First-principles data

formula	symmetry	case	method	remark	result	lab value
Cs₂PtC₂	#164	uniaxial [0001] strain of +3%	PBEsol	-	volume per atom 28.8 Å^3/atom	unstrained Cs2PtC2 (P-3m1): volume = 28.71 Å³/atom (diffraction)
Li₂Ni₃C	#212	-	PBE	-	a-axis length 6.163 angstrom	-
CdCl₂ (cadmium chloride)	-	2D form	LDA	doubtful	direction-averaged hole mass mh (harmonic mean) 1.062 m_e	-
InGa₄AlN₆	#156	-	PBEsol	-	direction-averaged hole mass mh (harmonic mean) 0.581 m_e	-
YSc2N3	C2/m	+2% biaxial strain in the (100) plane	PET-OMat-S+D3(BJ) (machine-learned potential)	-	volume per atom 12.7 Å^3/atom	-
ordered RbBr₀.₅I₀.₅	#123	-	LDA	-	bulk modulus B 24 GPa	-
Bi₂STe₂	-	2D form	r2SCAN	doubtful	valence band maximum below the vacuum level 6.38 eV	-
ordered In₀.₅GaAl₀.₅Se₃	#8	-	PBEsol	-	conduction-band effective mass 0.15 m_e	-
Cs₂MnTe₂	#72	-	PBEsol	-	calculated VBM–CBM gap 0.89 eV	-
Ga2TeSe	R-3m	-	revPBE	-	N(E) within ~0.2 eV of EF 0.405 states/eV per atom	-
Tl2Al2SSe3	P3m1	-	PBEsol+D3	-	conduction-band effective mass 0.09 m_e	-
Fe₂Co₂Ni	#160	ε_biax = -1.5% in the (0001) plane	PBE	-	calculated VBM–CBM gap 0.00 eV	-
AuInHf₂O₆	#123	-	SevenNet-l3i5 (machine-learned potential)	-	volume per atom 13.6 Å^3/atom	-
SnSe (tin selenide)	-	2D form, in-plane εxx = εyy = +1.5%	PBE	-	conduction band minimum below the vacuum level 3.55 eV	-
CdPbSSe	#156	lattice fixed to that of CdHgSSe	PBE	-	lowest zone-centre optic mode frequency (negative when imaginary) -25.62 cm⁻¹	-
Hf₃VC₂N₂	#160	-	r2SCAN	-	a-axis length 3.192 angstrom; c-axis length 30.57 angstrom; density ρ 11.79 g/cm^3; mean nearest-neighbour distance 2.197 angstrom	-